First-principles data

## Ti2Ag [I4/mmm], -1.5% uniaxial strain along [001]
DFT-PBEsol results
density of states within about 0.2 eV of the Fermi level: 0.646 states/eV per atom
mean Fermi velocity: 3.424 10⁵ m/s

## C₇H₃F₂As [P2₁/m, No. 11], at a pressure of 4 GPa
vdW-DF2 results
volume: 11 Å³/atom

## MgCd₂Sn₂Se₅ [R3̄m, No. 166]
hybrid DFT (HSE06) results
theoretical band gap: 0.4 eV

## TiAl₂ [Cmmm, No. 65], under biaxial strain of +2.25% in the (100) plane
DFT-PBEsol results
volume: 16 Å³/atom
experiment: unstrained TiAl2 (Cmmm): volume 16.09 Å³/atom (diffraction)

## K₂HgSe₂ [C2/m, No. 12]
DFT (r2SCAN) results
mean electron mass: 0.39 m_e

## Pd₃Al₅ [Pmmm, No. 47]
hybrid DFT (HSE06) results
density of states within about 0.2 eV of the Fermi level: 0.190 states/eV per atom

## HfV₃O₆ [R3̄, No. 148], under biaxial strain of -1.6% in the (0001) plane
DFT-PBEsol results
energy relative to the unstrained cell: 5.429 meV/atom
mean in-plane stress, positive in tension: -4.422 GPa

## CoNi₂In₄ [R3̄m, No. 166]
MACE-MPA-0 (machine-learned potential) results
lowest optical phonon at the zone centre (negative if imaginary): 73.72 cm⁻¹

## Ba₅Mn₅O₁₃ [P4/m, No. 83], lattice parameters set to Sr₅Mn₅O₁₃ values
DFT (r2SCAN) results
density of states within about 0.4 eV of the Fermi level: 0.081 states/eV per atom
spin polarisation near the Fermi level: 99.99 %
largest spin moment on one atom: 3.240 μB

## ZnAl4As4S [R3m]
MS2 results
hole mass (harmonic mean over directions): 0.361 m_e

## Hg₆TeS₃Se₂, two-dimensional structure, +2.4% in-plane biaxial strain
DFT-PBEsol results
hole mass (harmonic mean over directions): 0.253 m_e
energy relative to the unstrained cell: 3.982 meV/atom
mean in-plane stress, positive in tension: 0.909 N/m

## Ga₃As₂Sb [Immm, No. 71], lattice parameters set to In₃As₂Sb values
DFT (r2SCAN) results
density of states within about 0.2 eV of the Fermi level: 0.597 states/eV per atom

## PbMoO₄ [I4₁/a, No. 88], at a pressure of 16 GPa
DFT (LDA) results
theoretical smallest direct gap: 2.120 eV

## TlAuCdS2 [P2/c]
DFT-PBEsol results
bulk modulus: 29 GPa

## Mg₅La [P4/mmm, No. 123]
DFT-PBEsol results
volume: 25 Å³/atom

## LuGa₂Al₂ [I4/mmm, No. 139], +2% (001) biaxial strain, out-of-plane dimension fixed
WC results
density of states within about 0.2 eV of the Fermi level: 0.429 states/eV per atom

## VCrPt₆ [P4/mmm, No. 123], under biaxial strain of -0.75% in the (001) plane
DFT-PBEsol results
density of states within about 0.2 eV of the Fermi level: 0.938 states/eV per atom
spin polarisation near the Fermi level: 55.08 %
largest spin moment on one atom: 2.970 μB
energy relative to the unstrained cell: 1.996 meV/atom
mean in-plane stress, positive in tension: -3.051 GPa

## Cd₂SeTe, two-dimensional structure
DFT (r2SCAN) results
theoretical band gap: 0.0 eV

## CsHfCl₃ [P6₃/mmc, No. 194]
MACE-MPA-0 (machine-learned potential) results
shear modulus (Hill average): 10.96 GPa
Young's modulus (Hill average): 28.48 GPa
elastic constant C11: 31.83 GPa
elastic constant C12: 16.97 GPa
elastic constant C13: 13.40 GPa
elastic constant C33: 69.74 GPa

## Sc₂Te₂Se [Immm, No. 71]
MACE-MPA-0 (machine-learned potential) results
energy of formation: -1.4 eV/atom

## Mn₅Os [Amm2, No. 38]
r²SCAN+rVV10 results
density of states within about 0.2 eV of the Fermi level: 1.148 states/eV per atom

## ZnLuAlSeTe₃ [P1, No. 1]
MACE-MPA-0 (machine-learned potential) results
volume: 33 Å³/atom

## Mn₄RhPt [F4̄3m, No. 216]
TM results
remark: not the ground state
energy of formation: 0.0 eV/atom

## C₁₀H₈As₃O₆Ta [C2, No. 5]
r²SCAN+D3(BJ) results
density: 2.792 g/cm³
mean distance to the nearest neighbour: 1.298 Å
lattice constant a: 10.05 Å
lattice constant b: 14.65 Å
lattice constant c: 6.529 Å
β of the conventional cell: 128.8 °